Calculated properties

With PET-MAD-S 1.6 (machine-learned potential), we obtain for HfLi8O6 [R-3] (at 9 GPa) a mean atomic volume of 8 Å³ per atom.
Calculations on YScLa2O6 [P4/mmm] with r2SCAN+rVV10 yield a calculated lowest direct band-gap energy E_dir of 2.222 eV.
With r2SCAN+D3(BJ)+SOC, we obtain for MoW2N3 [P3m1] (remark: doubtful: it includes the strain energy of another functional's geometry) a heat of formation of -0.2 eV atom⁻¹.
With PBEsol, we obtain for NbMoN2 [P-3m1] (-2% biaxial strain in the (0001) plane) a DOS within ~0.2 eV of E_F of 0.374 states/eV per atom, a ⟨v_F⟩ of 6.315 10⁵ m/s, a ΔE vs. the undeformed cell of 19.46 meV per atom and an average in-plane stress (tensile positive) of -15.51 GPa.
Calculations on SiCoGe [P-62m] with PET-OMat-S (machine-learned potential) yield a lowest Γ-point phonon frequency excluding acoustic modes (imaginary reported as negative) of -114.1 cm^-1.
Calculations on Pd3Hf [R-3m] (on the lattice of HfNi3) with r2SCAN yield a mean NN distance of 2.591 Å and an average Pd-site bond length (12 nearest neighbors) of 2.609 Å.
Calculations on SnZrHfS6 [P3m1] (-1% biaxial strain in the (0001) plane) with HSE06@PBE yield a calculated band gap E_g of 1.7 eV.
Calculations on SnSiO4 [Cmmm] (on the lattice of GeSiO4) with GW (G₀W₀@PBE) yield a calculated band gap E_g of 6.7 eV.
Calculations on Ga2Bi2V2O9 [Pbam] with PBE+U yield a total magnetic moment per atom of 0.0 μB/atom.
Calculations on diamond (carbon) (+0.5% biaxial strain in the (001) plane) with SCC-DFTB (tight binding) yield a mean atomic volume of 6 Å³ per atom. Experimentally, unstrained C (Fd-3m) has a volume of 5.67 Å³/atom (diffraction).
Calculations on GaInAl2S6 [R3] with MACE-MPA-0 (machine-learned potential) (remark: without LO-TO splitting) yield a highest-frequency Γ mode without LO–TO splitting of 340 cm^-1.
Calculations on a free-standing 2D crystal of GST124 with LDA (remark: doubtful) yield a CBM depth below vacuum of 4.3 eV.